Calculated properties

With DFT-LDA, we obtain for NbPtS3Se (P3m1) (remark: doubtful: it includes the strain energy of another functional's geometry) a ΔHf of -0.8 eV/atom. With MACE-MPA-0 (machine-learned potential), we obtain for CsAg2OCl (P4/mmm) (remark: doubtful: it relaxed to a cell whose proportions differ from the given one's by over 8%) a ΔHf of -0.7 eV/atom. With HSE06 hybrid DFT, we obtain for SrCaSn4 (P2/m) (remark: doubtful: it includes the strain energy of another functional's geometry) a ΔHf of -0.5 eV/atom. With DFT (PBEsol), we obtain for LiAgGa2Sn2Se8 (Imm2) a ΔHf of -0.5 eV/atom. Calculations on Ag2LiSbS4 (I-42m) with DFT (PBEsol) yield a ΔHf of -0.3 eV/atom. With r2SCAN meta-GGA, we obtain for TlLiIrCl6 (P312) a ΔHf of -1.1 eV/atom. With N12, we obtain for Hg5CdS3Se3 (P3m1) a ΔHf of -0.2 eV/atom. With DFT-LDA, we obtain for SrCrO4 (Pnma) (remark: doubtful: it includes the strain energy of another functional's geometry) a ΔHf of -2.7 eV/atom. In experiments on SrCrO4 (monoclinic, P21/c), the formation enthalpy is -1435 kJ/mol. Calculations on Ba2PdF6 (I4/mmm) with mBEEF (remark: doubtful: it includes the strain energy of another functional's geometry) yield a ΔHf of -3.2 eV/atom. Calculations on RbVBr6 (F-43m) with DFT (PBEsol) yield a ΔHf of -1.1 eV/atom. With r2SCAN meta-GGA, we obtain for Mg4ScSe5 (I4/mmm) a ΔHf of -1.5 eV/atom. With SCAN+rVV10, we obtain for In4AlPSb4 (R3m) (remark: doubtful: it includes the strain energy of another functional's geometry) a ΔHf of -0.2 eV/atom. With SevenNet-0 (machine-learned potential), we obtain for Y5Sn3 (P6_3/mcm) a ΔHf of -0.8 eV/atom. In experiments on it, the formation enthalpy is -582.4 kJ/mol (calorimetry). Calculations on BeCu3O4 (P-43m) with HSE06 hybrid DFT yield a ΔHf of -0.8 eV/atom. With MACE-MPA-0 (machine-learned potential), we obtain for LaOs2Ge2 (I4/mmm) a ΔHf of -0.4 eV/atom. Calculations on Mg2LaTaO6 (C2/m) with r2SCAN meta-GGA yield a ΔHf of -3.1 eV/atom. Calculations on Ta6HfRu (I4/mmm) with RPA@r2SCAN yield a ΔHf of -0.1 eV/atom. With DFT (PBEsol), we obtain for Zn2Zr3O8 (C2/m) a ΔHf of -2.7 eV/atom. With DFT-LDA, we obtain for Cu2HgGeS2Te2 (C2) (remark: doubtful: it includes the strain energy of another functional's geometry) a ΔHf of -0.2 eV/atom. Calculations on CrMo3C2N2 (P-6m2) with MACE-MPA-0 (machine-learned potential) yield a ΔHf of -0.2 eV/atom. Calculations on MoCo7 (P-6m2) with TM (remark: doubtful: it includes the strain energy of another functional's geometry) yield a ΔHf of 0.1 eV/atom. With RPA@r2SCAN, we obtain for LiLa2AgO2S2 (P-4m2) a ΔHf of -2.4 eV/atom. With OFR2, we obtain for ScAgSi2 (P4/nmm) a ΔHf of -0.3 eV/atom. With DFT-LDA, we obtain for TlPbI3 (Cmcm) (remark: doubtful: it includes the strain energy of another functional's geometry) a ΔHf of -0.9 eV/atom. With MACE-MPA-0 (machine-learned potential), we obtain for Ga3AlO6 (Cmc21) a ΔHf of -2.2 eV/atom. Calculations on SrCaPb2S4 (Imma) with DFT (PBEsol) yield a ΔHf of -1.4 eV/atom. With MACE-MPA-0 (machine-learned potential), we obtain for NbSn2 (P6_422) a ΔHf of -0.1 eV/atom. Calculations on MgVRh4Ga2 (P4/mmm) with DFT-LDA yield a ΔHf of -0.6 eV/atom. With AM05, we obtain for Sn2GeS3 (C2/c) (remark: doubtful: it includes the strain energy of another functional's geometry) a ΔHf of -0.4 eV/atom. With GAM, we obtain for Mn3S2Te (P6_3mc) (remark: doubtful: it includes the strain energy of another functional's geometry) a ΔHf of -0.6 eV/atom. Calculations on CaTiIrGa (F-43m) with PET-OMAD-S (machine-learned potential) yield a ΔHf of -0.4 eV/atom. With DFT (PBEsol), we obtain for PbHg2Zn2Se5 (R3m) a ΔHf of -0.4 eV/atom.